Formula; Space group; Case; Functional; Remark; Result; measured
In4Ga2Se5S; Cm; freestanding sheet, 1 layer; PBE+D3(BJ); -; energy of formation -0.5 eV per atom; -
(11-20) MgZnO2 surface; R-3m; 4.6 Å film; DFT-PBE; -; surface energy 1.9 J/m²; -
TaVB4; Immm; -; DFT-PBEsol; doubtful: it includes the strain energy of another functional's geometry; energy of mixing from TaB2 and VB2 in the P6/mmm structure 11.14 meV/atom; -
LuAlGa2O6; Cm; -; DFT-PBE; doubtful: it includes the strain energy of another functional's geometry; energy of formation -2.4 eV per atom; -
VOBr; Pmmn; sheet, 2 layers; PBE+D3(BJ); -; cleavage energy 0.3 J/m²; -
SiSSe; -; As dopant on a Se site (As_Se) in a sheet, 1 in 12; PET-OMat-S (machine-learned potential); -; substitution energy 1.5 eV; -
CaAlGa3O7; P1; -; MACE-MPA-0+D3(BJ) (machine-learned potential); -; bulk modulus 100 GPa; -
wurtzite CdS; -; Sb dopant on a S site (Sb_S), 1 in 18; PBE0; doubtful; calculated widest gap near the Fermi level 1.198 eV; undoped CdS (P63mc): band gap 2.42 eV
(010) Sr2HfO4 surface; Pbam; 15.5 Å film; DFT-PBE; -; electron affinity 1.5 eV; -
(001) InI surface; Cmcm; 14.1 Å film; SCAN; doubtful: it includes the strain energy of another functional's geometry; surface energy 0.1 J/m²; -
Si3C2Ge; C222_1; -; DFT-PBE; -; "lattice constant a 4.826 Å; lattice constant b 14.13 Å; lattice constant c 4.787 Å; density 3.679 g/cm³; mean distance to the nearest neighbour 2.007 Å; shortest distance between two atoms 1.938 Å"; -
Mg14AgSb; P-6m2; neutral Sb-on-Mg antisite (Sb_Mg) (next to 2 Ag and 10 Mg), 32-atom cell; DFT-r2SCAN; -; "mean outward shift of the defect site's first shell of neighbours 0.005 Å; largest shift of a host atom 0.125 Å"; -
MgCdSTe; R3m; -; DFT-PBEsol; -; "lattice constant a 4.308 Å; lattice constant c 21.16 Å; density 4.341 g/cm³; mean distance to the nearest neighbour 2.545 Å; shortest distance between two atoms 2.432 Å"; -
Al4PSb2As; Pmm2; -; DFT-PBEsol; -; volume 25 Å³ per atom; -
GeSi2N4; Pm; neutral F at an interstitial site (F_i), 28-atom cell; DFT-PBEsol; -; "calculated widest gap near the Fermi level 3.666 eV; calculated gap between filled and empty levels 0.000 eV"; -
CaBeTiPb2; P4/nmm; -; SevenNet-0 (machine-learned potential); -; volume 23 Å³ per atom; -
alpha-SnSe; -; freestanding sheet, 2 layers; rVV10; -; electron affinity 3.7 eV; SnSe (orthorhombic (GeS-type, Pnma)): electron affinity 4.03 eV ((100) face, photoemission plus optical absorption)
InGaAlSb3; Pm; -; DFT-PBE; doubtful: it includes the strain energy of another functional's geometry; energy of formation -0.1 eV per atom; -
spinel CuCo2S4; -; -; DFT-HSE06; -; calculated band gap 0.0 eV; band gap 0 eV (a metal, no gap)
GeSb2Te4; R3m; -; rev-vdW-DF2; -; volume 31 Å³ per atom; -
WMoS4; Pmma; Nb dopant on a Mo site (Nb_Mo), 1 in 4; PBE+D3(BJ); -; substitution energy -0.5 eV; -
(010) GaAl3S6 surface; Cm; 5.4 Å film; PET-MAD-S 1.6 (machine-learned potential); -; surface energy 0.4 J/m²; -
BeSnP2; -; (110) slab, about 10 Å thick (on the ordered crystal's own axes); DFT-PBEsol; -; electron affinity 4.9 eV; -
ScAlN2; P3m1; neutral Cu interstitial, 36-atom cell; DFT-r2SCAN; -; largest spin moment on one atom 0.056 μB; -
HfZrGeSiO8; I-4; -; DFT-PBEsol; -; calculated band gap 4.3 eV; -
MgZn2Se3; P3m1; B substituting for Zn (site 2 of 2), 1 in 8; DFT (LDA); doubtful: the moment doesn't fit the electron count, so bands are partly filled on this k-mesh; "net spin moment of the cell 0.667 μB; largest spin moment on one atom 0.227 μB"; -
In4ScAlAs4N2; P3m1; -; PET-MAD-S 1.6 (machine-learned potential); -; "shear modulus (Hill average) 24.76 GPa; Young's modulus (Hill average) 66.69 GPa; elastic constant C11 102.5 GPa; elastic constant C12 51.82 GPa; elastic constant C13 52.59 GPa; elastic constant C33 142.1 GPa"; -
In5Ga3O12; P1; -; HSE06@PBE; -; calculated band gap 2.6 eV; -
ZrTe2; -; freestanding sheet; RPBE; -; work function 4.8 eV; -
Ge4Te3S; Pm-3m; -; DFT-PBEsol; doubtful: the cell and its end members may not have kept one structure; energy of mixing from GeS and GeTe in the Fm-3m structure 72.41 meV/atom; -
WSiC2; P3m1; neutral vacant C site (Vac_C) (next to 1 Si and 3 W), 32-atom cell; DFT-PBEsol; -; "mean outward shift of the defect site's first shell of neighbours -0.176 Å; largest shift of a host atom 0.213 Å"; -
SrCa3Hf2Sn2O12; P-4; -; DFT-r2SCAN; -; calculated band gap 5.0 eV; -